Simulation summary

As measured, In0.5Al0.5N (alloy, wurtzite, P63mc) has an optical gap of 2.56 eV (film, sputtered on sapphire, degenerate n-type 10^20-10^21 cm-3, Burstein-Moss shifted). When ordered In₀.₅Al₀.₅N (#26) is calculated with HSE06, the calculated direct band gap is 2.54 eV. In experiments on In0.5Ga0.5As (alloy, F-43m), the band gap is 0.75 eV and the band gap is 0.81 eV. We ran HSE06 on ordered In₀.₅Ga₀.₅As (#216) and found that its calculated direct band gap is 0.50 eV and its calculated band gap including spin-orbit coupling is 0.37 eV. When Ba₂MoO₅ (#33) is calculated with r2SCAN+U, the calculated direct band gap is 3.20 eV. We ran HSE06 on Ac6Si2O3N6 (P-1) and found that its calculated direct band gap is 1.23 eV and its calculated band gap including spin-orbit coupling is 1.12 eV. When AgCuS₃Si (#9) is calculated with HSE06, the calculated direct band gap is 2.61 eV, the calculated band gap including spin-orbit coupling is 2.60 eV, the D_calc is 4.19 g/cc and the energy relative to the most stable decomposition products is 11 meV atom⁻¹. We ran HSE06 on CaMg₃Te₄ (#166) and found that its calculated direct band gap is 2.79 eV. We ran r2SCAN+U on F₆Ni₄O (#2) and found that its calculated direct band gap is 3.07 eV. When Rb3AlO3 (P-1) is calculated with r2SCAN, the calculated direct band gap is 2.81 eV. When B₂O₇Si₂ (#14) is calculated with HSE06, the calculated direct band gap is 8.52 eV. When AuF₃₂Pa₄Tl₁₁ (#1) is calculated with PBE0, the calculated direct band gap is 4.77 eV, the D_calc is 6.79 g/cc and the energy relative to the most stable decomposition products is 25 meV atom⁻¹. Measurements on LaSe2 (P21/c) find a band gap of 1.06 eV (film, optical transmission). When LaSe₂ (lanthanum diselenide) (#14) is calculated with HSE06, the calculated direct band gap is 1.30 eV and the calculated band gap including spin-orbit coupling is 0.72 eV. We ran HSE06 on Ca₂Ge (dicalcium germanide) (#225) and found that its calculated direct band gap is 1.08 eV and its calculated band gap including spin-orbit coupling is 0.99 eV. When Cu₇P₄Ta (#215) is calculated with HSE06, the calculated direct band gap is 0.98 eV and the calculated band gap including spin-orbit coupling is 0.68 eV. In the lab, Sr3BiN (Pm-3m) shows an optical gap of 0.89 eV (at an unstated temperature, by diffuse reflectance, on a powder) and a band gap of 0.89 eV (powder, diffuse reflectance). We ran HSE06 on Sr3BiN (Pm-3m) and found that its calculated direct band gap is 0.94 eV and its calculated band gap including spin-orbit coupling is 0.60 eV. We ran HSE06 on GeS₂ (germanium disulfide) (#165) and found that its calculated direct band gap is 1.62 eV. We ran HSE06 on Li2Ca2Mg2Sn2Te7 (R-3m) and found that its calculated direct band gap is 1.52 eV.